Simulation summary

Q: What does r2SCAN give for La2NSeF (C2/m, #12)?
A: The volume is 22 Å³ per atom.

Task: estimate the r2SCAN result for IrFe5 (C2/m, #12).
Answer: volume 12 Å³ per atom

Q: What does r2SCAN give for MoCl3 (R-3c, #167)?
A: The theoretical smallest direct gap is 1.703 eV.

Task: estimate the HSE06 result for Zn2AgV (P4/mmm, #123).
Answer: volume 15 Å³ per atom

Q: What does r2SCAN give for Ag ((111) plane strained biaxially by +3%, remaining dimensions unchanged)?
A: The resistivity times mean free path, ρλ (in the basal plane) is 8.894 10⁻¹⁶ Ω m², the resistivity times mean free path, ρλ (along c) is 8.661 10⁻¹⁶ Ω m², the energy relative to the unstrained cell is 20.14 meV/atom and the mean in-plane stress, positive in tension is 5.747 GPa.

Q: What does MACE-MPA-0 (machine-learned potential) give for V4WRu (P4/mmm)?
A: The elastic constant C44 is 87.69 GPa, the Poisson's ratio (Hill average) is 0.337, the longitudinal speed of sound in a polycrystal is 6.401 km/s, the transverse speed of sound in a polycrystal is 3.174 km/s and the elastic Debye temperature is 440.2 K.

Task: estimate the SevenNet-l3i5 (machine-learned potential) result for Pb2SnSiO8 (Immm, #71) (remark: doubtful: the cell is unstable against strain in DFT).
Answer: shear modulus (Hill average) 56.35 GPa, Young's modulus (Hill average) 149.8 GPa, Poisson's ratio (Hill average) 0.329, longitudinal speed of sound in a polycrystal 5.362 km/s, transverse speed of sound in a polycrystal 2.708 km/s and elastic Debye temperature 390.4 K

Q: What does r2SCAN give for GaAl5P5As (Cm) (+2% biaxial strain in the (001) plane)?
A: The longest distance from As to its first shell of neighbours is 2.460 Å and the strain normal to the (001) plane is -1.038 %.

Q: What does HSE06 give for Bi4O7 (P-1, #2) ((100)-plane biaxial strain: +3%)?
A: The theoretical band gap is 2.3 eV.
In the lab, unstrained Bi4O7 (P-1) shows a band gap of 1.89 eV (optical gap quoted from earlier work).

Q: What does HSE06 give for antiperovskite Mn4N?
A: The density of states within about 0.4 eV of the Fermi level is 0.518 states/eV per atom, the spin polarisation near the Fermi level is -81.42 % and the largest spin moment on one atom is 4.176 μB.
In experiments on it, the ordered moment is 4 μB (for Mn, corner site).

Q: What does PBEsol give for Ge2ZrTiO8 (Imm2, #44)?
A: The lowest optical phonon at the zone centre (negative if imaginary) is -57.38 cm⁻¹.

Task: estimate the r2SCAN result for K4SiGeP4 (I222, #23) ([001] axis strained by +2%, remaining dimensions unchanged).
Answer: energy relative to the unstrained cell 1.604 meV/atom and uniaxial stress, positive in tension 0.894 GPa

Q: What does LDA give for Hf2CB (P4/nmm, #129)?
A: The density of states within about 0.2 eV of the Fermi level is 0.322 states/eV per atom.

Task: estimate the r2SCAN result for FeTi2H2 (I4/mmm, #139) (remark: without LO-TO splitting).
Answer: top optical phonon 1313 cm⁻¹

Q: What does r2SCAN give for VNb3C2N2 (R-3m, #166)?
A: The density of states within about 0.2 eV of the Fermi level is 0.542 states/eV per atom.

Q: What does EAM (force field) give for AuNi2Pt3 (P4/mmm, #123)?
A: The bulk modulus is 203 GPa.

Q: What does r2SCAN give for GaInPAs (P3m1, #156) (remark: without LO-TO splitting)?
A: The top optical phonon is 363 cm⁻¹.

Q: What does PBEsol give for Zn6AgPt (P-6m2, #187)?
A: The bulk modulus is 129 GPa.

Task: estimate the r2SCAN result for CdO (Fm-3m) (-0.8% biaxial strain in the (001) plane) (remark: doubtful: the gap is so narrow that the bands may be crossed or inverted).
Answer: theoretical band gap 0.1 eV
Measurements on unstrained CdO (Fm-3m) find an optical gap of 2.1 eV (mostly optical values, may exceed electronic gap).

Q: What does BEEF-vdW give for ZnPbRb2F6 (Fm-3m, #225)?
A: The energy of formation is -2.7 eV per atom.

Task: estimate the PET-OMat-S (machine-learned potential) result for B20 MnSi ((001)-plane biaxial strain: +0.75%).
Answer: lowest optical phonon at the zone centre (negative if imaginary) 194.1 cm⁻¹

Task: estimate the TPSSh result for AlRhTiMg (F-43m, #216) (in the unit cell of MgTiRhGa).
Answer: theoretical band gap 1.2 eV

Task: estimate the r²SCAN+SOC result for Pb2CdSnTe4 (P4mm) (-1.6% biaxial strain in the (110) plane).
Answer: density of states within about 0.2 eV of the Fermi level 0.090 states/eV per atom, energy relative to the unstrained cell 6.232 meV/atom and mean in-plane stress, positive in tension -2.005 GPa

Q: What does HISS give for SnGa2CuSr (Imm2, #44) (in the unit cell of SrAuGa2Sn)?
A: The density of states within about 0.2 eV of the Fermi level is 0.307 states/eV per atom.

Task: estimate the r²SCAN+SOC result for GaPd2Mg6 (P-3m1, #164).
Answer: energy of formation -0.4 eV per atom

Q: What does HSE06 give for ordered MgS0.2Se0.8 (R3m, #160) (remark: without LO-TO splitting)?
A: The top optical phonon is 376 cm⁻¹.

Q: What does r2SCAN give for Al2InScN4 (R-3m, #166) (at p = 7.5 GPa)?
A: The theoretical smallest direct gap is 2.798 eV.

Q: What does HSEsol give for ilmenite-type ZnSiO3 (R-3)?
A: The theoretical smallest direct gap is 6.087 eV.

Task: estimate the r²SCAN+D4 result for BiSb3In4O12 (Pm, #6) (remark: doubtful: it includes the strain energy of another functional's geometry).
Answer: energy of mixing from BiInO3 and SbInO3 in the Pnma structure 3.628 meV/atom

Q: What does r²SCAN+D3(BJ) give for TiRhGe (P63/mmc)?
A: The energy of formation is -0.8 eV per atom.

Task: estimate the r²SCAN+rVV10 result for Ni8PtPd (P4/m, #83) (remark: doubtful: it includes the strain energy of another functional's geometry).
Answer: energy of formation 0.0 eV per atom

Task: estimate the r2SCAN result for BiSbV2O8 (P2, #3).
Answer: volume 16 Å³ per atom